compound & symmetry & system & measured & functional & remark & result \\
\hline
Pt$_3$S$_4$Se$_4$V & Pm & - & - & r2SCAN & - & maximum spin magnetic moment on a single atom 1.230 μ_B \\
wolframite-type nickel molybdate & - & chromium atom occupying a nickel lattice site, 1 in 4 & undoped NiMoO4 (P2/c): band gap = 1.7 eV (polycrystal, 295 K, optical reflectance edge) & HSE06 & not the ground state & theoretical largest energy gap near the Fermi level 2.186 eV; theoretical energy separation between the highest filled and lowest empty states 0.000 eV; total spin magnetic moment of the cell 8 μ_B; maximum spin magnetic moment on a single atom 2.555 μ_B \\
GeInNi & F$\bar{4}$3m & (110) slab, 8.4 Å film & - & r2SCAN & - & average DOS within approximately ±0.2 eV of the Fermi level 0.603 states/eV per atom \\
MoSSe$_3$W & P2/m & 2D slab, 1 layer & - & rVV10 & - & effective mass of electrons 0.48 m₀ \\